MnP-type palladium monosilicide, (010)-oriented surface, 5.2 Å thick film by r2SCAN → density of states within about 0.2 eV of the Fermi level 0.387 states/eV per atom
tantalum(V) oxide [Cmmm], (010)-oriented surface, 6.5 Å thick film by PBEsol → electron affinity 3.8 eV [expt.: Ta2O5 (phase not stated): electron affinity 3.3 eV]
wurtzite magnesium telluride, neutral Mg vacancy (V_{Mg}), periodic cell with 36 atoms by PBEsol → mean outward shift of the defect site's first shell of neighbours -0.197 Å, largest shift of a host atom 0.229 Å
WTi₃Te₈ [P6̄m2], As replacing Te (As_{Te}) (site 3 of 4), site fraction 1/32 by LDA (remark: doubtful: it includes the strain energy of another functional's geometry) → substitution energy 0.9 eV
IrO2 [P42/mnm], (001) surface, 4.8 Å film by rVV10 → density of states within about 0.2 eV of the Fermi level 1.091 states/eV per atom
Ga2PSb [R3m] by PBE → volume 25 Å³ per atom
TiCrC2 [R-3m], (11-20) surface, 5.9 Å film by r2SCAN (remark: doubtful) → work function 4.3 eV
Heusler MnRh2Sn [Fm-3m], (110) surface, 8.8 Å film by PET-OMat-S (machine-learned potential) → surface energy 1.4 J/m²
Zn₃InAlO₆ [R3m], neutral interstitial O (Oᵢ), periodic cell with 33 atoms by PBE0@PBE → computed widest gap near the Fermi level 3.570 eV, computed gap between filled and empty levels 3.570 eV
ordered Sn₀.₇₅Si₀.₂₅O₂ [P2/m] by BLYP (remark: doubtful: it includes the strain energy of another functional's geometry) → energy of formation -1.7 eV per atom
Ti₅Ni₂PdSi₈ [Pm] by PBEsol → density of states within about 0.4 eV of the Fermi level 0.453 states/eV per atom, energy of mixing from Ti5Pd3Si8 and Ti5Ni3Si8 in the Pm structure 24.49 meV/atom
NiFe [C2/m], (001) surface, 8.5 Å film by vdW-DF-C09 (remark: doubtful: it includes the strain energy of another functional's geometry) → surface energy 3.3 J/m²
ZrO2 [P42/nmc], Sb substituting for Zr, 1 in 8 by PBEsol → net spin moment of the cell 1 μB, largest spin moment on one atom 0.231 μB
MnP-type nickel monosilicide, (100)-oriented surface, 10.3 Å thick film by optB88-vdW → density of states within about 0.2 eV of the Fermi level 0.409 states/eV per atom
B₂Al₂P₃As [Amm2] by PET-OMAD-S+D3(BJ) (machine-learned potential) → volume 16 Å³ per atom
ordered Ta₀.₆Nb₀.₄C [C2/m], neutral Ta-on-Nb antisite (Ta_{Nb}), periodic cell with 30 atoms by r2SCAN → density of states within about 0.4 eV of the Fermi level 0.311 states/eV per atom
Ta₂Mo₂AsP₃ [Cm], (010)-oriented surface, 5.0 Å thick film by r²SCAN+SOC → density of states within about 0.2 eV of the Fermi level 0.723 states/eV per atom
delta-HAlO₂ [Pmn2₁], neutral H vacancy (V_{H}), 32-atom simulation cell, with respect to the elemental phases by PBEsol → defect formation energy 2.9 eV
BaPbH₆ [R3̄m] by PBEsol (remark: doubtful) → density of states within about 0.2 eV of the Fermi level 0.034 states/eV per atom
ordered Mg₀.₅Cd₀.₅, thin (110)-oriented layer, approximately 8 Å thick, with Ca on the outermost Cd sites by LDA → work function 2.0 eV
ilmenite-type cobalt metatitanate, Nb replacing Ti (Nb_{Ti}), site fraction 1/8 by r2SCAN → net spin moment of the cell 23 μB, largest spin moment on one atom 2.531 μB
SnGe7SSe7 [Pm], neutral Ge interstitial, 32-atom cell by r²SCAN+rVV10 → largest shift of a host atom 1.268 Å
caesium tetrachloropalladate(II) [P4/mmm] by PBE → lattice constant a 7.584 Å, lattice constant c 4.740 Å [expt.: a = 7.416, c = 4.679 Å (diffraction)]
rock-salt rubidium chloride [Fm3̄m] by PBEsol → highest zone-centre vibration of the computed cell 125.0 cm⁻¹
HfPtSe₄, two-dimensional (2D) nanosheet by PBE → energy of formation -0.8 eV per atom
α-tungsten silicide, neutral W-on-Si antisite (W_{Si}), (001)-oriented, in-plane biaxial strain of -1.2%, supercell size 27 atoms by PBEsol → mean outward shift of the defect site's first shell of neighbours 0.020 Å, largest shift of a host atom 0.048 Å
Heusler Ni₂MnSn [Fm3̄m], (110)-oriented surface, 8.4 Å thick film by PET-OMat-S (machine-learned potential) → surface energy 1.3 J/m²
ZrMoN₂ [P6̄m2], (112̄0)-oriented surface, 6.0 Å thick film by LDA (remark: doubtful: it includes the strain energy of another functional's geometry) → surface energy 2.2 J/m²
RuNi [R-3m], (10-10) surface, 4.5 Å film by r2SCAN → work function 4.7 eV
Sn₅SiGe₆ [P31m] by PET-OMat-S (machine-learned potential) → shear modulus (Hill average) 33.08 GPa, Young's modulus (Hill average) 81.13 GPa, highest zone-centre vibration of the computed cell 344.0 cm⁻¹, energy of mixing from SiGe and SnGe in the P63mc structure 10.61 meV/atom
KCu₄Se₃ [P4/mmm], Hf replacing K (Hf_{K}), site fraction 1/4 by r2SCAN (remark: doubtful: two programs disagree under PBEsol) → lattice constant c 9.643 Å
SnSSe [P3m1], N replacing S (N_{S}) (site 2 of 3), site fraction 1/12 by r²SCAN+D3(BJ) → substitution energy 3.1 eV